First-principles data

In experiments on HfSn (P213), the volume is 21.88 Å³/atom (diffraction). We ran r2SCAN meta-GGA on the Hf-Sn compound HfSn (P213, #198) and found that its average volume per atom is 22.5 Å3/atom.